Calculated properties

Compound, Symmetry, Case, Method, Remark, Result, expt.
HfSiO4, Cmmm, -, DFT (PBE), -, direction-averaged optical dielectric constant 4.198, HfSiO4 (phase not stated): electronic permittivity 3.8
beta-silicon nitride, "P63/m, #176", -, DFT (PBEsol), -, direction-averaged optical dielectric constant 4.329, electronic permittivity 4
potassium tetrafluorogallate, "I-4m2, #119", -, DFT (PBE), -, direction-averaged optical dielectric constant 1.948; directionally averaged long-wavelength refractive index 1.396; ne − no 0.007, -
w-BN, P63mc, "+3% uniaxial strain along [11-20], other dimensions held", DFT (PBE), -, direction-averaged optical dielectric constant 4.629, unstrained BN (F-43m): electronic permittivity 4.5
BiSc2N3, "Immm, #71", -, DFT (PBE), doubtful, direction-averaged optical dielectric constant 13.80, -
vacancy-ordered double perovskite rubidium hexabromostannate, -, in the Cs2SnBr6 lattice, DFT (PBEsol), doubtful, direction-averaged optical dielectric constant 3.440; directionally averaged long-wavelength refractive index 1.855, -
zinc-blende GaN, F-43m, -, DFT (PBE), -, direction-averaged optical dielectric constant 6.189; directionally averaged long-wavelength refractive index 2.488; ne − no 0.000, "electronic permittivity 5.35 (zinc blende, single crystal, 300 K), refractive index 2.25 (zincblende, at 1550 nm)"
10H-silicon carbide, "P3m1, #156", "ε_biax = +3.6% in the (0001) plane, all other strains zero", DFT (r2SCAN), -, direction-averaged optical dielectric constant 6.825, "unstrained SiC (3C, F-43m): electronic permittivity 6.38 (infrared transmission)"
Na2PdC2, "P-3m1, #164", -1.2% biaxial strain parallel to (0001), DFT (PBEsol), doubtful, direction-averaged optical dielectric constant 7.931; directionally averaged long-wavelength refractive index 2.816, -
wurtzite GaP, P63mc, +0.5% uniaxial strain along [1-100], DFT (PBEsol), doubtful, direction-averaged optical dielectric constant 10.38; directionally averaged long-wavelength refractive index 3.223, "unstrained GaP (F-43m): refractive index 2.964 (at 10000 nm); unstrained GaP (cubic, F-43m): electronic permittivity 9.1"
rutile magnesium fluoride, -, "ε_biax = +2% in the (001) plane, all other strains zero", DFT (PBEsol), -, direction-averaged optical dielectric constant 2.021; directionally averaged long-wavelength refractive index 1.421; ne − no 0.012, "unstrained MgF2 (P42/mnm): refractive index 1.37 (at 2300 nm), size of the birefringence 0.012 (single crystal, green light, optically positive); unstrained MgF2 (rutile, P42/mnm): electronic permittivity 1.91"
Sc4GaN5, C2/m, -, DFT (PBEsol), doubtful, direction-averaged optical dielectric constant 10.54; directionally averaged long-wavelength refractive index 3.247, -
HgZn3S4, P3m1, -1.5% biaxial strain in the (0001) plane, DFT (PBE), doubtful, direction-averaged optical dielectric constant 6.913; directionally averaged long-wavelength refractive index 2.629, -
layered hexagonal aluminum nitride, -, -, DFT (PBEsol), -, direction-averaged optical dielectric constant 4.671; directionally averaged long-wavelength refractive index 2.161; ne − no 0.110, "AlN (P63mc): electronic permittivity 4.6; AlN (wurtzite, P63mc): refractive index 2.15 (300 K, infrared)"
Ge5HfN8, "Pm, #6", -, DFT (r2SCAN), -, direction-averaged optical dielectric constant 5.241, -
zinc telluride, "F-43m, #216", +1% biaxial strain parallel to (001), DFT (PBE), doubtful, direction-averaged optical dielectric constant 9.127; directionally averaged long-wavelength refractive index 3.021, "unstrained ZnTe (F-43m): electronic permittivity 7.28 (300 K), refractive index 3.1 (300 K, near band gap, long-wavelength side)"